DFT results

1. Mg3Zn5O8 (P3m1), +1% biaxial strain in the (11-20) plane: rigid-ion Morse (force field) average volume per atom 11.9 Å^3/atom
2. zinc-blende SiGe (F-43m), at 1 GPa: Tersoff (force field) average volume per atom 21.0 Å^3/atom
3. alpha-Mg, +2.25% [11$\bar{2}$0] uniaxial strain: LAK average volume per atom 22.3 Å^3/atom [expt.: unstrained Mg (P63/mmc): volume = 23.24 Å³/atom (diffraction)]
4. Al4As3Sb (R3m), at 2 GPa: SevenNet-0 (machine-learned potential) average volume per atom 24.3 Å^3/atom
5. Ge4Se3Te (Pm), -1% biaxial strain in the (001) plane: r2SCAN+rVV10 average volume per atom 24.5 Å^3/atom
6. orthorhombic Mo$_6$Ti (Fmmm), (010) biaxial strain, ε = -1.6%: SevenNet-l3i5 (machine-learned potential) average volume per atom 15.8 Å^3/atom
7. tetragonal Ag$_2$NiRu (P4/mmm): RPBE average volume per atom 15.6 Å^3/atom
8. rhombohedral Co$_3$Pt$_2$Si$_{10}$ (R$\bar{3}$m): PBE average volume per atom 14.2 Å^3/atom
9. monoclinic BrFePRb (Cc), +1% [001] uniaxial strain: PBE (remark: doubtful) average volume per atom 29.4 Å^3/atom
10. cubic B$_{12}$Sc: PET-OMat-S (machine-learned potential) average volume per atom 7.8 Å^3/atom [expt.: volume = 7.80 Å³/atom (diffraction)]
11. δ-WN (P-6m2), at 16 GPa: PBE average volume per atom 9.9 Å^3/atom [expt.: WN (P-6m2) at ambient pressure: volume = 10.23 Å³/atom (diffraction)]
12. orthorhombic ordered W$_{0.5}$Mo$_{0.5}$N (Imm2): PBE average volume per atom 10.3 Å^3/atom
13. monoclinic HfO$_8$Sn$_3$ (Pm): PBE average volume per atom 18.8 Å^3/atom
14. hexagonal ordered Ba$_{0.5}$Ca$_{0.5}$O (P$\bar{6}$m2): rigid-ion Morse (force field) average volume per atom 16.9 Å^3/atom
15. Mg6N2PSb (P4/mmm), -2.4% uniaxial strain along [110]: PBEsol average volume per atom 15.1 Å^3/atom
16. hexagonal BaO$_3$Ti (P6$_3$/mmc): PBE average volume per atom 15.0 Å^3/atom [expt.: BaO3Ti (R3m): volume = 12.84 Å³/atom (diffraction)]